InAl2NP2 [I-4m2], C substituting for N, 1 in 5 by mTASK => net spin magnetisation per cell 1 μB, maximum site-projected spin moment 0.414 μB
TaLa2N3O [Immm], (100) slab, d_slab = 9.9 Å by r2SCAN meta-GGA => CBM depth below vacuum 1.90 eV
uranium dibismuthide [P4/nmm], (001) slab, d_slab = 8.8 Å by r2SCAN meta-GGA (remark: not the ground state) => calculated E_g 0.00 eV [lab value: bulk UBi2 (P4/nmm): band gap 0 eV (a metal, no gap)]
AgCs2Cl [Cmcm], (001) slab, d_slab = 4.9 Å by r2SCAN meta-GGA => average nearest-neighbor distance ⟨d_NN⟩ 3.257 Å, slab thickness d between the centres of the outermost atoms 2.917 Å, shortest interatomic distance 2.895 Å